1. HgGe2O5 (space group P-1): a fit to the RPA's screening (on r2SCAN's bands) inverse range of the dielectric screening 1.42 Å⁻¹
2. CaCTeO5 (space group Pbca): r2SCAN volume 12.8 Å³/atom [measured: volume 12.92 Å³/atom (diffraction)]
3. Ca2GaNSn (space group P21/m, monoclinic): r2SCAN+rVV10 magnetization M 0.00 μB per atom
4. alpha-Sb2Te3: r2SCAN magnetization M 0.00 μB per atom
5. B2S4Sr (space group P21/c, monoclinic), (010) slab: r2SCAN surface energy γ 0.25 J m-2
6. FeSi-type SbZr, (100) slab: RPA, on RPBE's structures CO adsorption energy (RPA) -1.04 eV
7. ordered AgGaTe0.125Se0.875S (space group P1, triclinic), (11-1) slab: r2SCAN surface energy γ 0.39 J m-2
8. ordered CdTe0.2Se0.8 (space group I-4, tetragonal), (211) slab: r2SCAN+rVV10 surface energy γ 0.58 J m-2